When Fr2Rb6Te3Se [Fmm2] is calculated with DFT (PBEsol), the formation energy from the elements is -1.0 eV per atom. We ran HSE06 hybrid DFT on Sn2PbGe3Te6 [P1] and found that its volume per atom is 31 Å3/atom. When PdNi2Ge4 [R-3m] is calculated with r2SCAN meta-GGA, the theoretical E_gap is 0.0 eV. When NbVFe [Imma] (+1.2% biaxial strain in the (010) plane) is calculated with PET-OMat-S (machine-learned potential), the volume per atom is 14 Å3/atom. When ZrPt2Ni [P4/mmm] is calculated with HSE06 hybrid DFT, the min. optical phonon freq. at Γ (imag. as negative) is 105.6 cm-1. When BaAlAgGe2 [I-4m2] is calculated with PET-OMAD-S (machine-learned potential), the min. optical phonon freq. at Γ (imag. as negative) is -45.36 cm-1. We ran DFT-LDA on BaAgSi3 [I4mm] and found that its formation energy from the elements is -0.3 eV per atom. When Ti3W3Au2 [R32] is calculated with PET-MAD-S 1.6 (machine-learned potential), the formation energy from the elements is -0.1 eV per atom. When VPd2 [Cmcm] is calculated with DFT-LDA, the mean density of states in a window of roughly ±0.2 eV centred on EF is 1.037 states/eV per atom, the DOS spin polarization near EF is -10.47 % and the maximum site-projected spin moment is 0.286 μ_B. We ran MS-PBEl on AuZn3 [Pm-3m] and found that its volume per atom is 15 Å3/atom. When AuZn3 (Pm-3n) is measured, the volume is 15.43 Å³/atom (diffraction). When Pt2Cu5Ni [I4/mmm] is calculated with r2SCAN meta-GGA (remark: doubtful: the average over energy may be far from the value at the Fermi level itself, and can even change the other way), the mean density of states in a window of roughly ±0.2 eV centred on EF is 0.679 states/eV per atom. We ran DFT (PBEsol) on Mn2NiAl3 [P4/mmm] and found that its net spin moment is 0.7 μB/atom. When NaMgSb [F-43m] is calculated with DFT (PBEsol) (remark: doubtful), the mean electronic dielectric constant ε∞ is 9.595, the mean κ_lat (T = 300 K) is 4.791 W m⁻¹ K⁻¹, the mean phonon thermal conductivity κph at room temperature, excluding phonon-isotope scattering is 4.846 W m⁻¹ K⁻¹ and the long-wavelength refractive index n∞ averaged over polarisation directions is 3.098. When Li2CaOS [P4/mmm] is calculated with SevenNet-l3i5 (machine-learned potential), the compression modulus is 68 GPa. We ran PET-OMat-S (machine-learned potential) on ErZrTi2P2 [I4mm] and found that its volume per atom is 17 Å3/atom. When In6P3AsSb2 [P3m1] (-1.5% uniaxial strain along [1-100], other dimensions held) is calculated with PET-OMat-S (machine-learned potential), the min. optical phonon freq. at Γ (imag. as negative) is 23.45 cm-1.